First-principles data

| compound | space group | case | functional | remark | volume [Å³/atom] | measured |
|---|---|---|---|---|---|---|
| PdBr2 (palladium(II) bromide) | Pa-3 | - | BEEF-vdW | - | 24.0 | PdBr2 (C2/c): volume 27.39 Å³/atom (diffraction) |
| CuFe2Ni3 | P4/mmm | - | SevenNet-0 (machine-learned potential) | - | 11.4 | - |
| Pu2O2S (plutonium(III) oxysulfide) | P-3m1 | - | MACE-MPA-0 (machine-learned potential) | - | 17.3 | volume 18.13 Å³/atom (diffraction) |
| Ag2Cl6Zr | R-3 | - | LDA | - | 22.2 | - |
| GeIr | P6_3mc | - | r²SCAN | - | 20.7 | GeIr (Pnma): volume 15.37 Å³/atom (diffraction) |
| α-silver gallium oxide | - | +1.6% [0001] uniaxial strain | CHGNet 0.3.0 (machine-learned potential) | - | 12.6 | unstrained AgGaO2 (Pna21): volume 13.59 Å³/atom (293 K, diffraction) |
| AsGeRu2Sr | Fmm2 | I4mm ordering | PBEsol | doubtful: it relaxed to a cell whose proportions differ from the given one's by over 8% | 18.7 | - |
| CaPd4O8 | R-3m | - | PBEsol | - | 13.9 | - |
| Co4Si4Zr3 | Immm | biaxially strained by -0.8% in the (001) plane | r²SCAN | - | 13.8 | - |
| NNiZn | P4/mmm | - | MACE-MPA-0 (machine-learned potential) | - | 11.4 | - |
| hcp rhodium | P6_3/mmc | - | r²SCAN | - | 13.8 | Rh (Fm-3m): volume 13.75 Å³/atom (diffraction) |
| Hf3SSe2Te3 | P3m1 | biaxially strained by +0.8% in the (0001) plane | rev-vdW-DF2 | - | 27.1 | - |